First-principles data

| Formula | Space group | System | Theory | Cell volume per atom [A^3/atom] | lab value |
|---|---|---|---|---|---|
| SnS | Cc | no spin | r²SCAN+rVV10 | 25.7 | SnS (Pnma): volume 24.19 Å³/atom (diffraction) |
| MnTiN2 | I41/amd | - | DFT-r2SCAN | 9.6 | - |
| WB | Pnma | - | DFT-r2SCAN | 10.4 | WB (I41/amd): volume 10.27 Å³/atom (diffraction) |
| Sc2Te2Se | Fddd, no. 70 | - | r²SCAN+rVV10 | 27.7 | - |